Simulation summary

Calculations on NaSrHg [P4/nmm] with r2SCAN+rVV10 yield an average volume per atom of 34.4 Å³/atom. With r2SCAN+rVV10, we obtain for Sc2NiAs [Amm2] an average volume per atom of 17.5 Å³/atom. When LaZn4 (Cmcm) is measured, the volume is 20.01 Å³/atom (296 K, diffraction). Calculations on LaZn4 [Cmcm] with r2SCAN yield an average volume per atom of 19.1 Å³/atom. Experimentally, KReO4 (I41/a) has a volume of 16.92 Å³/atom (diffraction). With r2SCAN+rVV10, we obtain for KReO4 [I41/a] an average volume per atom of 16.3 Å³/atom. As measured, MoPt2 (Immm) has a volume of 15.06 Å³/atom (diffraction). Calculations on MoPt2 [Immm] with r2SCAN yield an average volume per atom of 15.1 Å³/atom. With r2SCAN+U, we obtain for Ca8La8Mn7Fe8ScO48 [P1] an average volume per atom of 11.4 Å³/atom. With r2SCAN+rVV10, we obtain for Sc2OsSi [P4/mmm] (spin-paired calculation) an average volume per atom of 16.8 Å³/atom. With r2SCAN, we obtain for Pd5TlP [P4/mmm] an average volume per atom of 15.9 Å³/atom. Experiment gives Bi2(SeO3)2(SeO4) (C2/c) a volume of 14.59 Å³/atom (173 K, diffraction). With r2SCAN+rVV10, we obtain for Bi2(SeO3)2(SeO4) [C2/c] an average volume per atom of 14.5 Å³/atom. Calculations on Na2AgAlP2 [Ibam] with r2SCAN+rVV10 yield an average volume per atom of 19.3 Å³/atom. With r2SCAN, we obtain for CoTeO3 (cobalt tellurite) [Pnma] an average volume per atom of 12.0 Å³/atom. Calculations on Ca3PtN [Pnma] with r2SCAN yield an average volume per atom of 21.2 Å³/atom. With r2SCAN, we obtain for LaNiSi3 [I4mm] an average volume per atom of 16.9 Å³/atom. With r2SCAN+U, we obtain for Sr7Cu16VO24 [P1] an average volume per atom of 12.9 Å³/atom. Calculations on Be15Ge16BiP32 [P-4] with HSE06 yield an average volume per atom of 17.8 Å³/atom. Calculations on SrMg2Ga2N4 [Cm] with HSE06 yield an average volume per atom of 12.8 Å³/atom.